Q: What does r2SCAN give for hexagonal Mo2Ir2N (space group P6_3/mmc)?
A: The net spin moment is 0.00 μ_B/atom.

Task: estimate the r2SCAN result for hexagonal KB21H18 (space group P6_3/m).
Answer: incompressibility 9 GPa

Task: estimate the r2SCAN result for rutile SnO2 (space group P4_2/mnm).
Answer: density ρ 6.90 g/cm³, signed distance to the hull of all other phases (positive above) -514 meV atom⁻¹ and cohesive energy of the solid 4.85 eV/atom
As measured, it has a density of 7 g/cm³ (288 to 298 K) and a cohesive energy of 1381.1 kJ/mol (atomisation enthalpy at 298 K).

Q: What does r2SCAN give for tetragonal Y2VO4(AsO4) (space group I-4m2)?
A: The E_f is -2.96 eV/atom.

Q: What does PBEsol give for tetragonal Nb16Co16GaGe15 (space group P-42m)?
A: The net spin moment is 0.00 μ_B/atom.

Task: estimate the r2SCAN result for tetragonal BaLuHO2 (space group P4/mmm).
Answer: net spin moment 0.00 μ_B/atom

Task: estimate the r2SCAN result for KGdCuWO6 (space group P21).
Answer: net spin moment 0.00 μ_B/atom

Q: What does r2SCAN give for RbNbO2 (space group P63/mmc)?
A: The net spin moment is 0.00 μ_B/atom.

Task: estimate the r2SCAN result for the (001) facet of orthorhombic Sc2B3C (space group Fmmm).
Answer: γ_surf 3.16 J/m²

Q: What does r2SCAN give for cubic Hf10Ta6C15 (space group Im-3m)?
A: The elastic shear modulus is 197 GPa and the Young modulus is 474 GPa.

Task: estimate the a hybrid's calculation of manganese's light (HSE06 ΔSCF on r²SCAN+U's structure, scaled to measurement) result for Y3Mg2AlSi2O12 (space group I41/acd).
Answer: photon energy of Mn(II) emission 1.69 eV

Task: estimate the HSE06 result for BaSrCu2TeSeF2 (space group P4/nmm).
Answer: computed band gap E_g 2.16 eV

Task: estimate the PBEsol result for monoclinic Zr14O3N13 (space group Pm).
Answer: signed distance to the hull of all other phases (positive above) 65 meV atom⁻¹ and density of states at the Fermi level 0.17 per eV per atom

Task: estimate the r²SCAN+rVV10, with faces that a learned potential relaxed and DFT didn't result for tetragonal Ba3SiO5 (space group I4/mcm) (face: (0 0 1)).
Answer: 5 nm particle formation energy from slabs optimized with a machine learning potential rather than DFT -3.107 eV/atom

Task: estimate the r²SCAN, against HSE06's band edges result for H in an interstitial position (H_i) in tetragonal CuBe2GaTe4 (space group I-4).
Answer: donor transition level below the conduction band minimum 0.84 eV, acceptor transition level relative to the valence band maximum 0.78 eV, depth of the defect's deepest level from the nearer band edge 0.78 eV and H⁺ interstitial formation energy at the valence band edge 1.34 eV

Task: estimate the rev-vdW-DF2 result for TlO(NO3) (space group Aem2).
Answer: E_f -0.46 eV/atom